- galena (PbS) (space group Fm-3m, #225), +2.25% biaxial strain in the (001) plane: DFT (LDA) (remark: without LO-TO splitting) highest phonon wavenumber at q = 0 (without LO–TO splitting) 87 1/cm; vs experiment: unstrained PbS (Fm-3m): highest zone-centre phonon = 65.04 cm⁻¹ (300 K, zone-centre TO phonon)
- Gd2 O3 (space group P-4m2, #115): SevenNet-l3i5 (machine-learned potential) average volume per atom 16.6 Å3/atom; vs experiment: Gd2 O3 (Ia-3): volume = 15.70 Å³/atom (diffraction)
- Al1 Pt3 (space group Pm-3m, #221): DFT-r2SCAN average volume per atom 14.7 Å3/atom
- Cl3 K2 Na1 (space group P-3m1, #164), +1.5% biaxial strain in the (0001) plane: DFT-PBEsol lowest zone-centre optic mode frequency (negative when imaginary) 75.66 1/cm, orientationally averaged electronic relative permittivity ε<sub>r</sub>,∞ 2.441, mean long-wavelength refractive index 1.562, birefringence Δn (n<sub>e</sub> − n<sub>o</sub>) 0.000
- As1 Ga6 N5 (space group P31m, #157), +1.2% biaxial strain in the (0001) plane: MACE-MPA-0+D3(BJ) (machine-learned potential) E<sub>strained</sub> − E<sub>unstrained</sub> 2.817 meV per atom, mean in-plane normal stress in the tension-positive convention 2.827 GPa
- Ge7 S4 Se4 Sn1 (space group Cmmm, #65): MACE-MPA-0 (machine-learned potential) (remark: without LO-TO splitting) highest phonon wavenumber at q = 0 (without LO–TO splitting) 210 1/cm
- S1 Se1 Sn1 (space group P6<sub>3</sub>mc, #186): PBE+D3(BJ) density of states within about 0.2 eV of the Fermi energy 0.389 states/eV per atom
- Co1 Pt1 Si4 (space group P4/mmm, #123): DFT (LDA) computed energy gap 0.00 eV
- Au3 Co3 Sn2 (space group Amm2, #38): DFT-PBEsol lattice parameter b 5.650 angstrom, ρ<sub>calc</sub> 12.93 g/cm3, average nearest-neighbor distance ⟨d<sub>NN</sub>⟩ 2.598 angstrom
- B2 PdCu (space group Pm-3m), at 6 GPa: DFT-PBEsol (remark: doubtful) density of states within about 0.2 eV of the Fermi energy 0.674 states/eV per atom
- Co1 Si1 Tb1 (space group Pnma, #62): DFT-PBE unit-cell edge length a 6.969 angstrom, lattice parameter b 4.213 angstrom, lattice constant c 6.821 angstrom
- 24R-SiC (space group R3m, #160): SevenNet-0 (machine-learned potential) formation energy -0.28 eV/atom; vs experiment: SiC (phase not stated): formation enthalpy = -65.3 kJ/mol (298 K, marked uncertain)
- HfNbO4 (space group P21/c): DFT-r2SCAN (remark: doubtful) density of states within about 0.4 eV of the Fermi energy 0.509 states/eV per atom
- C1 N1 Nb1 W1 (space group Pmma, #51), -4.5% biaxial strain in the (001) plane: DFT-r2SCAN computed energy gap 0.00 eV
- Al1 As6 Ga1 In4 (space group Cm, #8), at 4 GPa: RPBE computed direct band gap 0.473 eV
- Cl12 Cs3 In2 Li2 Rb1 (space group R3m, #160): HSE06@PBE computed energy gap 4.75 eV
- As3 Ga2 In4 Sb3 (space group P3m1, #156): DFT-PBEsol unit-cell edge length a 4.365 angstrom, lattice constant c 21.48 angstrom, ρ<sub>calc</sub> 5.569 g/cm3, average nearest-neighbor distance ⟨d<sub>NN</sub>⟩ 2.633 angstrom
- HfGeO4 (space group I41/a): DFT-r2SCAN average volume per atom 10.3 Å3/atom; vs experiment: volume = 10.34 Å³/atom (diffraction)
- TiMn2 (space group P63/mmc), -1% biaxial strain in the (0001) plane: SevenNet-0 (machine-learned potential) average volume per atom 12.6 Å3/atom; vs experiment: unstrained TiMn2 (P63/mmc): volume = 13.27 Å³/atom (diffraction)
- O6 Pb2 Sc1 Ta1 (space group Amm2, #38): DFT-r2SCAN (remark: doubtful) conduction-band effective mass 0.37 m_0
- La5 Sb3 (space group P6<sub>3</sub>/mcm, #193): RPBE density of states within about 0.4 eV of the Fermi energy 1.073 states/eV per atom
- Al3 As2 P1 (space group Imm2, #44): DFT (LDA) K<sub>0</sub> 79 GPa
- O3 Sn1 Sr1 (space group P6<sub>3</sub>/mmc, #194): PBE+D3(BJ) average volume per atom 15.5 Å3/atom; vs experiment: O3 Sn1 Sr1 (Pnma): volume = 13.07 Å³/atom (diffraction)
- KNaBi2O6 (space group R3): SevenNet-0 (machine-learned potential) (remark: without LO-TO splitting) highest phonon wavenumber at q = 0 (without LO–TO splitting) 537 1/cm
- MgZnO2 (space group P-1): rigid-ion Morse (force field) energy relative to the C2/m ordering 0.273 meV per atom
- Cr1 F3 (space group R-3c, #167): DFT-r2SCAN average volume per atom 11.5 Å3/atom
- Mg3 O4 Zn1 (space group Pmm2, #25), +1.5% biaxial strain in the (010) plane, other dimensions held: DFT-PBEsol computed direct band gap 2.666 eV
- Bi4 Se1 Te5, two-dimensional structure, +1.2% uniaxial strain in its plane, at right angles to a shortest lattice vector: DFT-PBEsol unit-cell edge length a 4.290 angstrom, lattice parameter b 7.542 angstrom, average nearest-neighbor distance ⟨d<sub>NN</sub>⟩ 3.059 angstrom, geometric thickness (center to center of the outermost atoms) 7.466 angstrom, shortest Te–neighbor distance in the first coordination shell 3.035 angstrom, first-shell Te bond distance (max.) 3.201 angstrom
- Cd2 I1 P1 (space group P3m1, #156), +1% uniaxial strain along [11-20]: DFT-PBEsol unit-cell edge length a 4.342 angstrom, lattice constant c 7.552 angstrom, ρ<sub>calc</sub> 5.114 g/cm3, average nearest-neighbor distance ⟨d<sub>NN</sub>⟩ 2.594 angstrom, shortest I–neighbor distance in the first coordination shell 2.970 angstrom, first-shell I bond distance (max.) 2.977 angstrom
- Mo1 S1 Se1, two-dimensional structure: HSE06@PBE computed energy gap 2.27 eV
- tistarite (Ti<sub>2</sub>O<sub>3</sub>), +0.5% uniaxial strain along [11-20]: DFT-PBE average volume per atom 10.6 Å3/atom; vs experiment: unstrained Ti2O3 (R-3c): volume = 10.53 Å³/atom (diffraction)
- Ga1 In1 N4 Sc2 (space group P3m1, #156), on the lattice of Sc2InAlN4: B3LYP computed energy gap 2.85 eV